Calculated properties

PBE run on Lu2Ni3Si5 (#72), +2% strain applied along the [010] axis finished: length of lattice vector a = 9.483 Å, lattice parameter b = 11.17 Å, c-axis length = 5.586 Å, D_calc = 7.481 g/cc, average nearest-neighbour interatomic distance = 2.392 Å, smallest first-neighbour distance of silicon = 2.238 Å [experiment: Lu2Ni3Si5 (Ibam): a = 9.604, b = 11.014, c = 5.512 Å (powder, X-ray diffraction, on the paper's own axes)]
PBE run on In2Ga2N3As (Pm) finished: length of lattice vector a = 5.861 Å, lattice parameter b = 3.583 Å, c-axis length = 6.286 Å, D_calc = 6.114 g/cc, average nearest-neighbour interatomic distance = 2.079 Å, lattice parameter β (conventional cell) = 90.51 deg
rev-vdW-DF2 run on B2NAs (#156), with the lattice vectors of B2NP finished: electronic DOS in a window of about ±0.2 eV centered on the Fermi energy = 0.211 states/eV per atom
LDA run on Sn2Cd2SSe3 (#6) finished: electronic DOS in a window of about ±0.2 eV centered on the Fermi energy = 0.126 states/eV per atom
PBE run on LaLuO3 (#156), ε_biax = -0.8% in the (0001) plane finished: strain energy per atom = 1.683 meV per atom, mean biaxial stress (tension positive) = -2.163 GPa
r²SCAN run on TbCuIn (#189), ε_biax = -2.25% in the (0001) plane finished: electronic DOS in a window of about ±0.2 eV centered on the Fermi energy = 0.590 states/eV per atom, spin polarization near the Fermi level = -19.89 %, max. atomic spin moment m_s = 6.127 μ_B
revPBE run on B2 CuPd (#221), ε_biax = -2% in the (001) plane (remark: doubtful) finished: electronic DOS in a window of about ±0.2 eV centered on the Fermi energy = 0.695 states/eV per atom, mean biaxial stress (tension positive) = -1.268 GPa
WC run on Ge2SbGaTe5 (#156), ε_biax = +1% in the (0001) plane (remark: doubtful) finished: electronic DOS in a window of about ±0.2 eV centered on the Fermi energy = 0.270 states/eV per atom